DFT results

At the evGW0@r2SCAN level, Ba5AsP7 (#8) (fixed Ca5AsP7 cell) shows a computed energy band gap of 0.76 eV.

At the BEEF-vdW level, Na2S (#62) shows a formation energy of -1.12 eV atom⁻¹. In the lab, Na2S (Fm-3m) shows a formation enthalpy of -364.8 kJ/mol (298 K).

At the r²SCAN level, InAl3N3As (#156) shows a density ρ of 4.548 g cm⁻³, a mean nearest-neighbour distance of 1.996 Å, a unit-cell parameter a of 3.395 Å, a length of lattice vector c of 11.44 Å and a ⟨d⟩ from the As site to its 4 NNs of 2.355 Å.

According to sX-LDA, In4As2PSb (#82) ((001) in-plane biaxial strain of +1%) has a computed minimum direct band gap of 0.195 eV, a ΔE vs. the undeformed cell of 1.432 meV atom⁻¹ and a ⟨σ_∥⟩ (tension positive) of 0.808 GPa.

At the vdW-DF-cx level, ScAlO3 (#26) (remark: doubtful: it includes the strain energy of another functional's geometry) shows a formation energy of -3.49 eV atom⁻¹.

According to SCAN+rVV10, Sc4AsSbPBi (#10) has a formation energy of -1.17 eV atom⁻¹.

At the HSE06 level, CdZn4SSe4 (I-4m2) (remark: without LO-TO splitting) shows a top zone-centre optical mode of 295 cm⁻¹.

According to r²SCAN, Mg2CuGaSe4 (#121) has a computed energy band gap of 1.43 eV.

According to LDA, MgTiRuIr (#216) (+2% biaxial strain in (111), no Poisson relaxation) has a density of states within about 0.2 eV of the Fermi energy of 0.737 states/eV per atom and a Fermi-surface average of v_F of 4.284 10⁵ m/s.

According to PBEsol, BaHCl2 (#10) (remark: doubtful) has a hole effective mass m_h* harmonically averaged over directions of 1.283 mₑ.

At the HSE12s level, Sn3Si6C (#44) ((001) in-plane biaxial strain of +1%) shows a density of states within about 0.2 eV of the Fermi energy of 0.096 states/eV per atom, a ΔE vs. the undeformed cell of 1.932 meV atom⁻¹ and a ⟨σ_∥⟩ (tension positive) of 1.468 GPa.

According to PET-OMat-S (machine-learned potential), Fe3Ni3Zn2C2 (#69) has a mean atomic volume of 10.6 Å^3/atom.

At the HSE06 level, Ti2Ir3Al (#123) shows a lowest q = 0 optical phonon frequency ν_opt (minus sign if imaginary) of 50.92 cm⁻¹.

At the PBEsol level, Na2Cd2SSe2 (#12) shows a hole effective mass m_h* harmonically averaged over directions of 0.461 mₑ, a G_Hill of 11.62 GPa, a Young's modulus (Voigt–Reuss–Hill average) of 30.28 GPa, a ν_H of 0.303 and an isotropic aggregate V_P of 3.140 km s⁻¹.

According to PBEsol, AuAgSn4 (#10) (remark: without LO-TO splitting) has a top zone-centre optical mode of 143 cm⁻¹.

According to r²SCAN, WNbSi (#59) has a density of states within about 0.2 eV of the Fermi energy of 0.476 states/eV per atom, an orientationally averaged unscreened plasma frequency of 4.130 eV and a ⟨ρλ⟩ (orientational average) of 14.13 10⁻¹⁶ Ω m².

At the HISS level, Cu2HgSiS4 (#121) shows a mean atomic volume of 19.3 Å^3/atom.

At the PBEsol+SOC level, NiAu2In (#123) (fixed PdAu2In cell) shows a density of states within about 0.2 eV of the Fermi energy of 0.607 states/eV per atom and a highest spin moment of any atom of 0.001 Bohr magnetons.

According to HSE06, ZrPtNi4 (#216) (at a pressure of 2.5 GPa) has a mean atomic volume of 12.5 Å^3/atom.

According to LDA, ScCa2BiO6 (#146) has a hole effective mass m_h* harmonically averaged over directions of 2.813 mₑ.

At the r²SCAN level, Mo2SiGe (Amm2) shows an electron-phonon interaction constant lambda of 0.310 and an electronic mean free path ℓ at 300 K of 6.532 nm.

At the r²SCAN level, ScLaO3 (#15) shows a mean atomic volume of 13.3 Å^3/atom. When ScLaO3 (Pnma) is measured, the volume is 13.31 Å³/atom (diffraction).

According to LDA, B2 CoFe (#221) ((111) in-plane biaxial strain of -3%) has a density of states within about 0.2 eV of the Fermi energy of 0.958 states/eV per atom, a Fermi-surface average of v_F of 3.098 10⁵ m/s, a near-E_F spin polarization of -63.58 %, a highest spin moment of any atom of 2.506 Bohr magnetons, a ΔE vs. the undeformed cell of 33.94 meV atom⁻¹ and a ⟨σ_∥⟩ (tension positive) of -16.57 GPa. Experiment gives unstrained CoFe (Pm-3m) an ordered moment of 2.9 μB (for Fe).

According to SCAN, CsNa2Bi (Fm-3m) has an effective mass of electrons of 0.05 mₑ.

According to SevenNet-l3i5 (machine-learned potential), CsRbOsO2F4 (#8) has a transverse wave speed c_T in a polycrystalline solid of 1.174 km s⁻¹ and a Debye temperature Θ_D from the average sound velocity of 146.9 K.

According to Stillinger-Weber (force field), HgZn4S4Te (#160) has a C44 of 25.02 GPa, a ν_H of 0.348, an isotropic aggregate V_P of 5.223 km s⁻¹, a transverse wave speed c_T in a polycrystalline solid of 2.521 km s⁻¹ and a Debye temperature Θ_D from the average sound velocity of 298.0 K.

According to HSE06, Sr2Ca2Zn2P2BiSb (#8) has a lowest q = 0 optical phonon frequency ν_opt (minus sign if imaginary) of 41.80 cm⁻¹.

According to HSE06, PtNi5 (#187) ((0001) in-plane biaxial strain of -0.75%) (remark: doubtful: the run may have ended in a false, metastable or unconverged electronic or spin state) has a lowest q = 0 optical phonon frequency ν_opt (minus sign if imaginary) of -140.1 cm⁻¹.

According to r²SCAN, Ag5H4F (#166) has a computed minimum direct band gap of 0.410 eV.

At the r²SCAN level, RbBiIn2Cl6 (#146) (remark: doubtful: it relaxed to a cell whose proportions differ from the given one's by over 8%) shows a lowest q = 0 optical phonon frequency ν_opt (minus sign if imaginary) of 28.87 cm⁻¹.

According to LDA, VGeAs (#107) has a lowest q = 0 optical phonon frequency ν_opt (minus sign if imaginary) of 169.1 cm⁻¹.

According to PBEsol, CaZrTiPt2 (#119) has an electron-phonon resistivity at 300 K of 23.6 uOhm cm.